Compound & Symmetry & Case & Functional & Volume [Å³/atom] & lab value \\
\hline
ordered GeSe$_{0.25}$S$_{0.25}$Te$_{0.5}$ & Pm & (2+2) SL & r²SCAN+rVV10 & 26.3 & - \\
SrLiSbTe3 & P21/m & - & DFT-PBEsol & 30.8 & - \\
orthorhombic PdTi martensite & - & - & DFT-PBEsol & 15.1 & PdTi (Pm-3m): volume 16.08 Å³/atom (diffraction) \\
Ir$_{2}$Nb$_{2}$SiGe & P-6m2 & - & DFT-r2SCAN & 15.1 & - \\